Computed values

crystal, symmetry, case, expt., functional, remark, result
copper(II) oxide, -, freestanding sheet, -, LDA, -, WF 5.31 eV
Sn2SSe3, "P3m1, No. 156", "-2.25% biaxial strain parallel to (0001), zero out-of-plane strain", -, HSE06@PBE, -, calculated minimum direct band gap 1.479 eV
ScGeInTe4, -, sheet, -, PBE, -, calculated band-gap energy 0.00 eV
SiGe3, "P-4m2, No. 115", -2% biaxial strain parallel to (001), -, GFN1-xTB (tight binding), -, E(ε) − E(0) 6.883 meV per atom; half-trace of the in-plane stress tensor (compression negative) -2.375 GPa
ZrGe3O8, "P2/c, No. 13", "P2/c-type order, 25% pairs of dissimilar atoms", -, rigid-ion Morse (force field), -, volume 11.2 A^3/atom
α-bismuth niobate, -, [100]–[010] shear strain: +4.5%, "BiNbO4 (Pnna): optical gap = 3.08 eV (at an unstated temperature, by diffuse reflectance, on a polycrystal)", HSE06, "doubtful: the step to a band edge, which was taken from another method's bands, may not hold here", calculated band-gap energy 4.31 eV
TaW, Pm-3m, -, -, PET-OMAD-S (machine-learned potential), -, heat of formation -0.07 eV/atom
ZnHgS2, "P3m1, No. 156", +1% biaxial strain parallel to (11-20), -, r2SCAN, -, perpendicular strain ε⊥ along the (11-20) normal -1.091 %
Al2PAs, "R3m, No. 160", -, -, PET-OMat-S+D3(BJ) (machine-learned potential), -, isotropic shear modulus μ (Hill approximation) 42.61 GPa; Hill-averaged Young's modulus 108.8 GPa; elastic constant C11 146.8 GPa; elastic constant C12 53.02 GPa; elastic constant C13 43.87 GPa; elastic constant C33 155.6 GPa
Ge3Si7, "Imm2, No. 44", at 6 GPa, -, LDA, -, volume 19.0 A^3/atom
palladium diarsenide, "I4/mmm, No. 139", -1.2% biaxial strain parallel to (001), -, vdW-DF-cx, -, D(E) averaged from about 0.2 eV below to about 0.2 eV above EF 0.440 states/eV per atom; Fermi-surface average of vF 7.513 10⁵ m/s; E(ε) − E(0) 1.587 meV per atom; half-trace of the in-plane stress tensor (compression negative) -1.029 GPa
Pb2Cs2Cl3Br3, "Pmmm, No. 47", [010] axis strained uniaxially by +1.6%, -, SevenNet-0 (machine-learned potential), -, volume 41.0 A^3/atom
Mo2SSe3, -, "freestanding sheet, uniaxial ε = +2% along the shortest lattice translation", -, r2SCAN, doubtful, electron affinity χ 4.03 eV
InCuAg2, "P3m1, No. 156", -, -, PBEsol, -, D(E) averaged from about 0.4 eV below to about 0.4 eV above EF 0.300 states/eV per atom
Cu3AgO2, "Cmce, No. 64", [100] axis strained uniaxially by +1%, -, CHGNet 0.3.0 (machine-learned potential), -, volume 14.4 A^3/atom
γ-titanium aluminide, -, -, "TiAl (γ, P4/mmm): shear modulus = 70.1 GPa, Young's modulus = 170 GPa (approximate value)", r²SCAN+rVV10, -, D(E) averaged from about 0.2 eV below to about 0.2 eV above EF 0.795 states/eV per atom; Fermi-surface average of vF 4.132 10⁵ m/s; isotropic shear modulus μ (Hill approximation) 79.80 GPa; Hill-averaged Young's modulus 196.8 GPa; elastic constant C11 217.3 GPa; elastic constant C12 63.71 GPa
niobium arsenide, "I41md, No. 109", keeping the NbP lattice, "unstrained NbAs (Weyl semimetal phase, I41md): Debye temperature = 450 K (single crystal, calorimetric, thermal relaxation calorimetry)", AM05, -, elastic constant C44 98.37 GPa; Hill-averaged Poisson ratio 0.319; polycrystalline longitudinal sound velocity 6.897 km/s; transverse sound velocity vt of the polycrystalline aggregate 3.558 km/s; Debye temperature from elastic wave velocities 475.4 K
Zr2GeSiO8, I-4, -3.6% uniaxial strain along [001], -, LDA, -, calculated band-gap energy 4.02 eV
Zn3HgCdS5, "R3m, No. 160", +1.6% biaxial strain parallel to (0001), -, r2SCAN, -, electron effective mass 0.15 mₑ
Ga2PI, R3m, -, -, rSCAN, doubtful: it includes the strain energy of another functional's geometry, heat of formation -0.22 eV/atom
2H-silicon carbide, -, -0.8% biaxial strain parallel to (10-10), unstrained SiC (P63mc): volume = 10.34 Å³/atom (diffraction), GFN1-xTB (tight binding), -, volume 11.2 A^3/atom
CoIrGeSi, "P21, No. 4", [001] axis strained uniaxially by -1%, -, r2SCAN, -, longest Si bond length in the first coordination shell 3.054 Å; average lateral strain 0.357 %
cadmium germanium arsenide, "Pmm2, No. 25", -, -, PBEsol, -, volume 25.2 A^3/atom
AlSc3O6, "Pm, No. 6", keeping the AlGa3O6 lattice, -, PBEsol, -, mean nearest-neighbor separation 1.882 Å; average first-shell bond length around the Sc site 2.020 Å
LuSi2NbO8, "I-4m2, No. 119", +1.5% biaxial strain parallel to (001), -, PBE, -, E(ε) − E(0) 5.103 meV per atom; half-trace of the in-plane stress tensor (compression negative) 4.711 GPa
VTiO4, "Cmmm, No. 65", +3% biaxial strain parallel to (001), -, MACE-MPA-0 (machine-learned potential), -, E(ε) − E(0) 13.36 meV per atom; half-trace of the in-plane stress tensor (compression negative) 6.759 GPa
MnCuLiO2, "Pnma, No. 62", -, -, r2SCAN, -, largest local magnetic moment (spin contribution) 3.980 Bohr magnetons
PtPd2NiSi4, Pm, +1.12% shear strain between [001] and [010], -, PBEsol, -, calculated band-gap energy 0.00 eV
Nb2TaGeO8, Pmm2, at 8 GPa, -, PBEsol, -, lattice parameter a 3.459 Å; lattice parameter b 3.459 Å; c-axis length 9.947 Å; density 7.915 g/cc; mean nearest-neighbor separation 2.072 Å; shortest center-to-vertex distance in the Nb coordination polyhedron 2.035 Å
Na5Cl4I, "P4/mmm, No. 123", -, -, PBE, without LO-TO splitting, highest Γ-point phonon frequency 238 1/cm
MgBe2P2, P-3m1, -, -, rSCAN, -, volume 14.2 A^3/atom
YLa, "R3m, No. 160", -, -, r2SCAN, -, D(E) averaged from about 0.2 eV below to about 0.2 eV above EF 1.442 states/eV per atom